Calculations on rhombohedral Y2Ru3Ni (R-3m, No. 166) with PBEsol yield an average volume per atom of 16.6 Å3/atom.
With MS2, we obtain for orthorhombic ordered Ge0.5Sn0.5O2 (Cmmm, No. 65) an average volume per atom of 10.8 Å3/atom.
With r2SCAN+D3(BJ), we obtain for Hf2ZrS5Se (P3m1) (+1.5% biaxial strain in the (0001) plane, other dimensions held) a harmonic average of the effective mass of holes over crystal directions of 0.348 mₑ, a total energy per atom referenced to zero strain of 5.190 meV atom⁻¹ and an average in-plane stress (tensile positive) of 2.473 GPa.
With PBEsol, we obtain for trigonal ordered Mg0.5Zn0.5S0.5Se0.5 (P3m1, No. 156) an E_form of -0.97 eV atom⁻¹.
Calculations on cubic Mn2FeSb (F-43m, No. 216) with LDA yield an isotropic aggregate V_P of 5.991 km/s, a polycrystalline transverse sound velocity of 3.023 km/s and a Debye temperature Θ_D from the average sound velocity of 434.6 K.
Calculations on tetragonal ordered CaHf0.5Zr0.5O3 (I4/m, No. 87) with PBEsol yield an average volume per atom of 12.9 Å3/atom.
Calculations on cubic Mg2Ge with WC yield a bulk elastic modulus of 53 GPa. As measured, it has a bulk modulus of 54.6 GPa (Voigt average from measured stiffnesses).
With PBE, we obtain for rosiaite-type SrSb2O6 (-2.4% biaxial strain in the (0001) plane) an a of 5.225 Å, a c-axis length of 5.588 Å, a calculated density of 5.368 g/cm³, a mean NN distance of 2.066 Å, a distance from antimony to the closest atom in its first coordination shell of 2.005 Å and a maximum first-shell Sb–neighbour separation r_max of 2.005 Å. In the lab, unstrained SrSb2O6 (P-31m) shows a = 5.272, c = 5.366 Å (294 K, diffraction).
Calculations on Pd3Fe (P4/mmm) with LDA (remark: not the ground state) yield a density of states within about 0.4 eV of the Fermi energy of 1.146 states/eV per atom and a largest on-site spin moment of 3.282 μ_B. In experiments on Pd3Fe (Pm-3m), the ordered moment is 3 μB (for Fe, atomically ordered, neutron diffraction).
With PBEsol, we obtain for MnGa2O4 (Fd-3m) a bulk elastic modulus of 180 GPa.
Calculations on orthorhombic Ni2InSb (Pmn21, No. 31) (-1% uniaxial strain along [010]) with PBEsol yield an a of 3.852 Å, a b-axis lattice constant of 6.037 Å, a c-axis length of 5.514 Å, a calculated density of 9.168 g/cm³, a mean NN distance of 2.554 Å and a distance from antimony to the closest atom in its first coordination shell of 2.501 Å.
With MACE-MPA-0+D3(BJ) (machine-learned potential), we obtain for trigonal GeSSe (P3m1, No. 156) a bulk elastic modulus of 44 GPa.